Computed values

Within r2SCAN, with independent particles, B12 Pa1 (Fm3̄m) (gap: HSE06) is found to have a thickness needed to block 193 nm light to OD 3 of 65 nm, a film RI at 193 nm of 2.84 and an Im(ñ) of the film at 193 nm of 1.57.
Within DFT-r2SCAN, chalcopyrite ZnSiSb₂ (temperature: 300) is found to have a LTC in the direction of easiest heat flow at 300 K from the phonon Boltzmann equation at the r2SCAN level of 20.89 W m-1 K-1, a r2SCAN-BTE orientationally averaged lattice thermal conductivity at 300 K in the isotopically pure limit of 21.08 W m-1 K-1, a 4ph scattering rate Γ_4ph normalised by the total rate for heat-carrying modes at 300 K (BTE with r2SCAN force constants) of 13.5 %, a r2SCAN BTE mean free path Λ_50 at 50% thermal conductivity accumulation at 300 K of 403.6 nm, a BTE-calculated LTC along the a axis at 300 K using r2SCAN of 20.89 W m-1 K-1 and a κ_lat,b (300 K, BTE, r2SCAN) of 20.89 W m-1 K-1.
Within DFT-r2SCAN, Al2 Mg2 Ni2 O9 (P3̄c1) is found to have a G of 122 GPa and a modulus of elasticity in tension of 308 GPa.
the Cd1 Mg23 Sr6 (100) surface (Fm3̄m) was studied in DFT-r2SCAN, where its surface energy per unit area equals 0.65 J/m^2.
As3 Cu1 Si3 Zr3 (P4/nmm) was studied in DFT-r2SCAN, where its E_form equals -0.77 eV atom⁻¹.
Within DFT-HSE06, CdZnTeSe (R3m) is found to have a calculated E_g^dir of 1.60 eV and a calculated band gap including spin-orbit coupling of 1.33 eV.
Within HSE06+D3, TlInSe2 (R3m) is found to have a volume of 25.7 Å^3/atom. Measurements on TlInSe2 (I4/mcm) find a volume of 27.90 Å³/atom (diffraction).
Ag2NiO3 (Cm) was studied in DFT-r2SCAN, where its theoretical density equals 7.47 g/cm^3, its energy above the convex hull of competing phases equals 95 meV atom⁻¹ and its cohesive energy equals 3.63 eV atom⁻¹.